Simulation summary

Compound & Symmetry & System & Method & Remark & Result & measured \\
\hline
SrTiO3 & P63/mmc & +2% uniaxial strain along [1-100] & DFT (r2SCAN) & - & CBM effective mass 0.71 mₑ & SrTiO3 (Pm-3m): electron mass 1.5 mₑ (a cyclotron mass, at a low temperature, by quantum oscillations, on electron-doped single crystals) \\
W4MoCAs4 & P3m1 & -2.25% biaxial strain in the (11-20) plane & DFT (PBE) & - & near-Fermi-level density of states (DOS, window half-width ≈ 0.2 eV) 0.439 states/eV per atom; strain-induced change in total energy 19.98 meV/atom; mean in-plane stress σ$_{∥}$ (positive = tensile) -9.655 GPa & - \\
orthorhombic tridymite (SiO2) & C2221 & - & Tersoff (force field) & - & cell volume per atom 15.7 A^3/atom & volume 15.08 Å³/atom (diffraction) \\
Ga$_{5}$AlN$_{6}$ & Cm & biaxially strained by +4.5% in the (100) plane & GFN1-xTB (tight binding) & - & strain-induced change in total energy 29.66 meV/atom; mean in-plane stress σ$_{∥}$ (positive = tensile) 7.728 GPa & - \\
InGe & I$\bar{4}$m2 & - & DFT (PBE) & - & near-Fermi-level density of states (DOS, window half-width ≈ 0.2 eV) 0.492 states/eV per atom; mean Fermi velocity ⟨v$_{F}$⟩ 10.29 10⁵ m/s & - \\
cubic CsO$_{4}$Cl & F$\bar{4}$3m & biaxially strained by +2.4% in the (001) plane & DFT (PBE) & - & density 2.820 g/cm3; average distance from each atom to its closest neighbor 1.784 angstrom; shortest bond length from Cs to its first coordination sphere 3.368 angstrom; maximum first-shell Cs–neighbour separation r$_{max}$ 3.503 angstrom; strain along the (001) plane normal -1.171 % & unstrained CsO4Cl (orthorhombic, Pnma): density 3.327 g/cm³ (277 K) \\
Sn$_{3}$S$_{2}$Se$_{4}$ & - & 2D slab & DFT (r2SCAN) & - & hole effective mass (harmonic mean over directions) 0.417 mₑ & - \\
InGaSeTe & R3m & - & PBE+D4 & - & cell volume per atom 29.4 A^3/atom & - \\
WMoSe$_{4}$ & - & 2D slab, -0.5% in-plane biaxial strain & PBE+SOC & doubtful & CBM effective mass 0.60 mₑ & - \\
ScGaN2 & P3m1 & - & DFT (LDA) & - & calculated band gap 2.26 eV & - \\
trigonal K$_{3}$NaCr$_{2}$O$_{8}$ & - & +2% axial strain in the [0001] direction & DFT (PBEsol) & - & lattice parameter a 5.801 angstrom; length of lattice vector c 7.634 angstrom; density 2.779 g/cm3; average distance from each atom to its closest neighbor 1.925 angstrom; shortest bond length from K to its first coordination sphere 2.616 angstrom; maximum first-shell K–neighbour separation r$_{max}$ 2.919 angstrom & unstrained K3NaCr2O8 (P-3m1): a = 5.858, c = 7.523 Å; unstrained K3NaCr2O8 (hexagonal, P-3m1): density 2.767 g/cm³ \\
NbWS$_{4}$ & - & 2D slab, +1.6% in-plane biaxial strain & DFT (PBEsol) & - & near-Fermi-level density of states (DOS, window half-width ≈ 0.2 eV) 0.408 states/eV per atom; strain-induced change in total energy 8.064 meV/atom; average in-plane stress (tensile positive) 2.593 N/m & - \\